Calculated properties

Within AM05, TaLi7O6 [No. 146] (+4.5% uniaxial deformation along [0001]) is found to have a strain-induced change in total energy of 7.457 meV per atom and a uniaxial stress (tension positive) of 5.709 GPa. Within PBEsol, Zn3Au [No. 221] (remark: doubtful) is found to have a N(E) within ~0.2 eV of EF of 0.230 states/eV per atom. Within PBE, In2NAs [Pmn21] (+1.2% biaxial strain in the (001) plane) is found to have a lowest zone-center optical phonon frequency (negative if imaginary) of 39.29 cm⁻¹. Within PBE, an ultrathin sheet of In2BiSbTe6 (uniaxial Δa/a0 = +2%, with a the shortest lattice vector) (remark: doubtful) is found to have a conduction band minimum below the vacuum level of 5.1 eV. Al2FeLa3O9 [No. 123] (P = 12 GPa) was studied in revPBE, where its N(E) within ~0.4 eV of EF equals 0.173 states/eV per atom and its spin polarization near the Fermi level equals -61.22 %. scandium orthoaluminate (ScAlO3) [No. 161] was studied in PBEsol, where its formation energy per atom equals -3.3 eV/atom. C [R-3] was studied in WC (remark: doubtful: it includes the strain energy of another functional's geometry), where its ΔE vs. the cubic diamond phase equals 807.7 meV per atom. Within PET-MAD-S 1.6 (machine-learned potential), B2 MoW [No. 221] ((001) biaxial strain, ε = +1.5%) is found to have an average volume per atom of 16 Å³ per atom. A sheet of BSb was studied in PBEsol+D3(BJ) (remark: without LO-TO splitting), where its highest Γ-point phonon frequency equals 728 cm⁻¹. Within r2SCAN+rVV10, Hf3ZrO8 [Pm-3m] is found to have a formation energy per atom of -3.9 eV/atom. Cr2Sr5C6 [No. 166] was studied in PBE, where its magnetic moment equals 0.4 μ_B/atom. copper vanadium selenide (Cu3VSe4) [No. 215] was studied in MACE-MPA-0+D3(BJ) (machine-learned potential), where its lowest zone-center optical phonon frequency (negative if imaginary) equals 68.80 cm⁻¹. Within PBEsol, SnSiO4 [No. 9] (+2.4% strain along the [010] axis, no transverse cell relaxation) is found to have a calculated minimum direct band gap of 3.160 eV. An ultrathin sheet of H2FeO2 (both in-plane lattice constants changed by +1%) was studied in PBEsol, where its lowest zone-center optical phonon frequency (negative if imaginary) equals 236.7 cm⁻¹. MnMo [No. 123] was studied in r2SCAN, where its N(E) within ~0.4 eV of EF equals 1.094 states/eV per atom and its maximum local spin moment equals 1.815 μ_B. WHfLi2O6 [No. 146] (+3.6% uniaxial deformation along [0001]) was studied in PBE, where its calculated Eg equals 3.0 eV. Within PBE+D3(BJ), Ti2N2ClBr [No. 25] is found to have a G_Hill of 34.75 GPa and a Young's modulus (Voigt–Reuss–Hill average) of 83.72 GPa. Within rev-vdW-DF2, ReMo2TiTe8 [No. 25] is found to have a unit-cell parameter a of 3.553 Å, a cell length b of 13.87 Å, a cell parameter along the c axis of 6.193 Å, a mass density of 7.873 g cm⁻³ and an average nearest-neighbour interatomic distance of 2.726 Å. Within PBE, HfVSi4 [Amm2] is found to have a mass density of 6.399 g cm⁻³, an average nearest-neighbour interatomic distance of 2.520 Å, a unit-cell parameter a of 3.605 Å, a cell length b of 3.565 Å, a cell parameter along the c axis of 13.80 Å and a ⟨dNN⟩ (V site, 10-fold coordination) of 2.619 Å. hcp palladium [No. 194] was studied in PW91, where its N(E) within ~0.2 eV of EF equals 2.290 states/eV per atom. Within PBEsol, hexagonal perovskite rubidium nickel trichloride ((0001) biaxial strain, ε = -1%) is found to have a unit-cell parameter a of 6.807 Å, a cell parameter along the c axis of 5.831 Å, a mass density of 3.556 g cm⁻³, an average nearest-neighbour interatomic distance of 2.572 Å, a minimum first-shell coordination distance d_min of Ni of 2.364 Å and a longest Ni–neighbour distance in the first coordination sphere of 2.364 Å. As measured, unstrained RbNiCl3 (P63/mmc) has a = 6.955, c = 5.906 Å (diffraction). Within PBEsol, RhPt7 [No. 123] is found to have a N(E) within ~0.2 eV of EF of 1.069 states/eV per atom. Within r2SCAN, MoWVSi6 [No. 42] (remark: doubtful: it includes the strain energy of another functional's geometry) is found to have a formation energy per atom of -0.4 eV/atom. Within LDA, Zr3SiO8 [No. 47] (remark: doubtful: it includes the strain energy of another functional's geometry) is found to have a formation energy per atom of -3.4 eV/atom.